DFT results

rock-salt NbC / PBEsol (remark: without LO-TO splitting) / highest-frequency Γ mode without LO–TO splitting 544 1/cm; vs experiment: zone-centre TO phonon = 17 THz (zone-centre optical mode, TO and LO not distinguished)
tetragonal MnCuZnAl (P4mm) / MS2 (remark: doubtful: it includes the strain energy of another functional's geometry) / ΔEf -0.16 eV/atom
orthorhombic W2SeO9 (Cmmm), on the lattice of W2MoO9 / PBE / theoretical energy band gap 0.00 eV
rutile WO2 / PBE / ΔEf -1.83 eV/atom; vs experiment: WO2 (P21/c): formation enthalpy = -589.9 kJ/mol (298 K)
Bi3InSe3Te3, sheet / WC (remark: doubtful) / CBM depth below vacuum 4.94 eV
trigonal In2Ga2SSe3 (P3m1) / optB88-vdW / theoretical energy band gap 0.31 eV
orthorhombic Fe5Co3 (Cmmm), +0.75% biaxial strain in the (001) plane / PBE / a-axis length 2.852 Å / lattice parameter b 4.066 Å / lattice parameter c 15.97 Å / ρ 8.179 g/cm3 / ⟨dNN⟩ 2.447 Å / shortest Fe nearest-neighbour distance 2.445 Å
rhombohedral Sr3W2O9 (R-3c) / PBE / theoretical min. direct gap 3.362 eV
hexagonal HfSi (P63/mmc) / PET-OMat-S (machine-learned potential) / volume 20.1 Å^3/atom; vs experiment: HfSi (Pnma): volume = 16.97 Å³/atom (diffraction)
rhombohedral Te3MoO12 (R-3) / PBE / electron band mass 0.64 m0
hexagonal Cr3Fe3Sn2 (P-6m2), +2% uniaxial strain along [0001] / PBE / avg. transverse strain εT -0.520 %
V8CN (P4/mmm), at 3 GPa / PBE / volume 12.2 Å^3/atom
orthorhombic RuCuAl2 (Amm2), -1% biaxial strain in the (001) plane / PBEsol / average DOS within approximately ±0.4 eV of the Fermi level 0.336 states/eV per atom / energy difference ΔE with respect to the unstrained lattice 1.901 meV atom⁻¹ / average in-plane normal stress (+ tensile, − compressive) -2.190 GPa
tetragonal BaSrAl7Ge (P4mm), +2% biaxial strain in the (001) plane / PET-OMat-S (machine-learned potential) / volume 23.4 Å^3/atom
trigonal Hf2SnO6 (P-3m1) / r2SCAN / ΔEf -3.10 eV/atom
trigonal CuNi2O3 (P-3m1) / WC / average DOS within approximately ±0.2 eV of the Fermi level 0.492 states/eV per atom / spin polarisation in the vicinity of the Fermi level 57.73 % / highest spin moment of any atom 1.219 μ_B
cubic NiCu2 (Fm-3m) / vdW-DF-C09 / ΔEf 0.60 eV/atom
tetragonal SiNbTa2O8 (P-4m2) / PBE / volume 10.6 Å^3/atom
tetragonal KBaI3 (P4/mbm) / PBEsol (remark: doubtful: it includes the strain energy of another functional's geometry) / ΔEf -1.75 eV/atom
GeSiO4 (I-4m2) / LDA / theoretical min. direct gap 3.879 eV
monoclinic ZrNbNi2Ge2 (Pm) / PBE / a-axis length 6.470 Å / lattice parameter b 3.816 Å / lattice parameter c 11.03 Å / conventional unit-cell parameter β 90.40 degrees
rhombohedral ScNb (R-3m) / LDA (remark: doubtful: it includes the strain energy of another functional's geometry) / ΔEf 0.24 eV/atom
Hf2TiSnS8, two-dimensional (2D) nanosheet / PBE / valence band maximum below the vacuum level 6.26 eV
trigonal NbW2MoSe8 (P3m1) / LDA / theoretical energy band gap 0.00 eV
tetragonal NaLiClI (P4/mmm) / revPBE / volume 27.8 Å^3/atom
tetragonal Cu4GaTaO8 (I-4m2) / r2SCAN / total magnetic moment per atom 0.29 μB per atom
Pd2Si (Fm-3m) / PBE / volume 15.7 Å^3/atom; vs experiment: Pd2Si (P-62m): volume = 13.94 Å³/atom (diffraction)
trigonal SrMg2As2 (P-3m1) / MACE-MPA-0 (machine-learned potential) / volume 25.4 Å^3/atom
orthorhombic Fe3Co4PtPd4 (Pmm2), -0.75% biaxial strain in the (010) plane / PBEsol / average DOS within approximately ±0.4 eV of the Fermi level 0.847 states/eV per atom / spin polarisation in the vicinity of the Fermi level -53.90 % / highest spin moment of any atom 2.966 μ_B / energy difference ΔE with respect to the unstrained lattice 1.273 meV atom⁻¹ / average in-plane normal stress (+ tensile, − compressive) -2.118 GPa
hexagonal CaPt2Al9 (P6/mmm), -2% biaxial strain in the (0001) plane / PBEsol / theoretical energy band gap 0.00 eV
Pb2SnTiO6 (P4mm), -3% uniaxial strain along [100], other dimensions held / PBEsol / ⟨dNN⟩ 2.038 Å / shortest O nearest-neighbour distance 1.768 Å / largest O–ligand distance in the first coordination shell 2.163 Å
monoclinic In2AlPAs2 (Cm), at 2 GPa / HSE06@PBE / theoretical min. direct gap 1.311 eV